Computed values

DFT (PBEsol) predicts that Sr4As2O [I4/mmm, No. 139] (remark: without LO-TO splitting) has an ω_max(Γ) of 357 cm^-1.
PET-OMat-S (machine-learned potential) gives ZrO2 [P42/nmc, No. 137] (remark: without LO-TO splitting) an ω_max(Γ) of 621 cm^-1. Experimentally, it has a highest zone-centre phonon of 648 cm⁻¹ (tetragonal, powder, Raman spectroscopy).
MACE-MPA-0 (machine-learned potential) gives B2 NiGa (remark: without LO-TO splitting) an ω_max(Γ) of 194 cm^-1.
MACE-MPA-0+D3(BJ) (machine-learned potential) gives Y2ScInN4 [P2/m, No. 10] ((010) biaxial strain, ε = -1%) (remark: without LO-TO splitting) an ω_max(Γ) of 582 cm^-1.